First-principles data

Calculations on Sn₂P₂Te₅ in P3̄m1 with B3LYP (remark: doubtful) yield a calculated minimum direct energy gap of 0.558 eV.

Calculations on Rb₂ZnGeSe₄ in I4̄2m (-3% (100) biaxial strain) with r2SCAN+rVV10 yield a calculated minimum direct energy gap of 2.385 eV.

Calculations on ordered Sn₀.₂₅Ge₀.₇₅ in I4̄2d with HSE06 (remark: doubtful) yield a calculated minimum direct energy gap of 0.208 eV.

With LC-ωPBE, we obtain for NaTe in C2/m a calculated minimum direct energy gap of 6.128 eV.

Calculations on open-framework Si (Si24) in Cmcm with HSE06 yield a calculated minimum direct energy gap of 1.145 eV. Experiment gives it a smallest direct gap of 1.51 eV (single crystal, optical absorption).

With HSE06, we obtain for Rb2CaThS4 in P2/m a calculated minimum direct energy gap of 3.314 eV.

Calculations on ordered In₀.₂₅Al₀.₇₅P in R3m with r2SCAN+rVV10 yield a calculated minimum direct energy gap of 2.438 eV.

Calculations on Cu₂CrS₄ in P4̄2m (+1% (001) biaxial strain) with mTASK yield a calculated minimum direct energy gap of 0.698 eV.

With HSE06, we obtain for Ag₃ZrF₇ in Cm a calculated minimum direct energy gap of 3.557 eV.

With r2SCAN0, we obtain for ordered MgSe₀.₅Te₀.₅ in P3m1 a calculated minimum direct energy gap of 3.618 eV.

Calculations on CaMgSeS in Amm2 (-3.6% uniaxial strain along [010]) with r2SCANh yield a calculated minimum direct energy gap of 3.735 eV.

With r2SCAN+D3(BJ)-ATM, we obtain for ZrPt2Se6 in P-3m1 (remark: doubtful: the gap is so narrow that the bands may be crossed or inverted) a calculated minimum direct energy gap of 0.818 eV.